Calculations on orthorhombic PbSi2Ge3 (C222) with DFT-PBEsol yield a mean atomic volume of 24.2 Å3/atom.
Calculations on cubic Cs2KCrF6 (Fm-3m) with r2SCAN+rVV10 yield a mean atomic volume of 17.7 Å3/atom. In the lab, it shows a volume of 18.25 Å³/atom (diffraction).
With DFT-PBEsol, we obtain for D022-TiNi3 a mean atomic volume of 11.3 Å3/atom. In the lab, TiNi3 (P63/mmc) shows a volume of 11.67 Å³/atom (diffraction).
With DFT-HSE06, we obtain for orthorhombic Y2ScGaN4 (Cmmm) a mean atomic volume of 12.8 Å3/atom.
Calculations on rhombohedral BiVCl6 (R-3) (+1% uniaxial deformation along [0001]) with SevenNet-0 (machine-learned potential) yield a mean atomic volume of 27.0 Å3/atom.
With rVV10, we obtain for C18H4Cl4As4S4 (P-1) (at 1 GPa) a mean atomic volume of 15.0 Å3/atom.
With SOGGA, we obtain for orthorhombic HfZr2Ni4Ge2Si2 (Immm) a mean atomic volume of 14.1 Å3/atom.
With rVV10, we obtain for C2H12F6N6Ti (C2/m) a mean atomic volume of 9.7 Å3/atom.
Calculations on hexagonal Cs2AgAuS2 (P-6m2) (P-6m2 atomic arrangement with 50% mixed pairs) with DFT-PBEsol yield a mean atomic volume of 28.1 Å3/atom.
Calculations on trigonal CoAuCuBi3 (P-3m1) with DFT-PBEsol yield a mean atomic volume of 21.3 Å3/atom.
Calculations on monoclinic PtNb2S6 (C2/m) (at 2 gigapascals) with rev-vdW-DF2 yield a mean atomic volume of 18.3 Å3/atom.
Calculations on B2 PtAl (Pm-3m) with vdW-DF2 yield a mean atomic volume of 15.9 Å3/atom.